Calculated properties

- YAsO3 [#160]: MACE-MPA-0 (machine-learned potential) (remark: without LO-TO splitting) highest phonon wavenumber at q = 0 (without LO–TO splitting) 700 cm^-1
- ZnNaRbF6 [#149], on the lattice of RbNaHgF6: PET-MAD-S 1.6 (machine-learned potential) (remark: without LO-TO splitting) highest phonon wavenumber at q = 0 (without LO–TO splitting) 457 cm^-1
- Ni5Zr [#65], +0.8% uniaxial strain along [010]: EAM (force field) (remark: without LO-TO splitting) highest phonon wavenumber at q = 0 (without LO–TO splitting) 315 cm^-1
- AgCd2GaO4 [Pmn21]: r²SCAN (remark: without LO-TO splitting) highest phonon wavenumber at q = 0 (without LO–TO splitting) 650 cm^-1
- Ge4SSe2Te [#12]: GGA-PBEsol (remark: without LO-TO splitting) highest phonon wavenumber at q = 0 (without LO–TO splitting) 184 cm^-1
- PdNa2F6 [#164], at 5 GPa: GGA-PBEsol (remark: without LO-TO splitting) highest phonon wavenumber at q = 0 (without LO–TO splitting) 624 cm^-1
- Al4NAs3 [#38], +3% biaxial strain in the (010) plane: r²SCAN (remark: without LO-TO splitting) highest phonon wavenumber at q = 0 (without LO–TO splitting) 556 cm^-1
- stannite Cu2ZnGeSe4 [I-42m], -3.6% uniaxial strain along [100]: r²SCAN (remark: without LO-TO splitting) highest phonon wavenumber at q = 0 (without LO–TO splitting) 268 cm^-1
- MoCu5 [Cmmm], on the lattice of MoNi5: r²SCAN (remark: without LO-TO splitting) highest phonon wavenumber at q = 0 (without LO–TO splitting) 291 cm^-1
- SnAg3KSe4 [#215]: r²SCAN (remark: without LO-TO splitting) highest phonon wavenumber at q = 0 (without LO–TO splitting) 243 cm^-1
- CuCdBa [#187]: BLYP (remark: without LO-TO splitting) highest phonon wavenumber at q = 0 (without LO–TO splitting) 135 cm^-1
- Y4N2O3 [#12]: GGA-PBEsol (remark: without LO-TO splitting) highest phonon wavenumber at q = 0 (without LO–TO splitting) 678 cm^-1
- PdMgBa2 [#160]: MACE-MPA-0 (machine-learned potential) (remark: without LO-TO splitting) highest phonon wavenumber at q = 0 (without LO–TO splitting) 223 cm^-1
- Zn3Al [#166], +3% biaxial strain in the (0001) plane, other dimensions held: HSE (remark: doubtful: it relaxed to a cell whose proportions differ from the given one's by over 8%; without LO-TO splitting) highest phonon wavenumber at q = 0 (without LO–TO splitting) 266 cm^-1
- CuAuBa [#187]: BLYP (remark: without LO-TO splitting) highest phonon wavenumber at q = 0 (without LO–TO splitting) 130 cm^-1
- RhLa2 [#166], -2.4% biaxial strain in the (0001) plane, other dimensions held: HSE (remark: without LO-TO splitting) highest phonon wavenumber at q = 0 (without LO–TO splitting) 133 cm^-1
- GaInS2Se [#36], -2.25% uniaxial strain along [010], other dimensions held: SevenNet-0+D3(BJ) (machine-learned potential) (remark: without LO-TO splitting) highest phonon wavenumber at q = 0 (without LO–TO splitting) 346 cm^-1
- 3R-TaS2 [R3m]: rev-vdW-DF2 (remark: without LO-TO splitting) highest phonon wavenumber at q = 0 (without LO–TO splitting) 401 cm^-1; vs measured: TaS2 (2H, P63/mmc): highest zone-centre phonon = 404 cm⁻¹ (single crystal, 300 K, Raman spectroscopy)
- AlTiHf2 [#123]: MACE-MPA-0 (machine-learned potential) (remark: without LO-TO splitting) highest phonon wavenumber at q = 0 (without LO–TO splitting) 243 cm^-1
- Sn2Ge3S2Te3 [Cm], +1% uniaxial strain along [100], other dimensions held: GGA-PBEsol (remark: without LO-TO splitting) highest phonon wavenumber at q = 0 (without LO–TO splitting) 231 cm^-1
- hexagonal VSi2, -2.4% uniaxial strain along [11-20]: CHGNet 0.3.0 (machine-learned potential) (remark: without LO-TO splitting) highest phonon wavenumber at q = 0 (without LO–TO splitting) 317 cm^-1
- GaMo2Ta [#123]: PET-OMAD-S (machine-learned potential) (remark: without LO-TO splitting) highest phonon wavenumber at q = 0 (without LO–TO splitting) 227 cm^-1
- YNa3P2O8 [#12]: GGA-PBEsol (remark: without LO-TO splitting) highest phonon wavenumber at q = 0 (without LO–TO splitting) 1127 cm^-1
- TlGaF6 [#148]: GGA-PBEsol (remark: without LO-TO splitting) highest phonon wavenumber at q = 0 (without LO–TO splitting) 574 cm^-1
- BaPdF6 [Fm-3m]: GGA-PBEsol (remark: without LO-TO splitting) highest phonon wavenumber at q = 0 (without LO–TO splitting) 595 cm^-1
- BiZr2NaTe2 [#166], at 4.5 GPa: GGA-PBEsol (remark: without LO-TO splitting) highest phonon wavenumber at q = 0 (without LO–TO splitting) 216 cm^-1
- CdMgSe2 [#123]: BEEF-vdW (remark: without LO-TO splitting) highest phonon wavenumber at q = 0 (without LO–TO splitting) 163 cm^-1
- SrBa5O2Se4 [#12]: SevenNet-l3i5 (machine-learned potential) (remark: without LO-TO splitting) highest phonon wavenumber at q = 0 (without LO–TO splitting) 272 cm^-1
- GaAlTl2S4 [#121]: r²SCAN (remark: without LO-TO splitting) highest phonon wavenumber at q = 0 (without LO–TO splitting) 463 cm^-1
- Ga2HgS2Se2 [#5], +3% shear strain between [100] and [010]: r²SCAN (remark: without LO-TO splitting) highest phonon wavenumber at q = 0 (without LO–TO splitting) 347 cm^-1
- Cs4TeSe [#123]: HISS+SOC (remark: without LO-TO splitting) highest phonon wavenumber at q = 0 (without LO–TO splitting) 94 cm^-1
- Pb3MgS2Se2 [#25]: r²SCAN (remark: without LO-TO splitting) highest phonon wavenumber at q = 0 (without LO–TO splitting) 213 cm^-1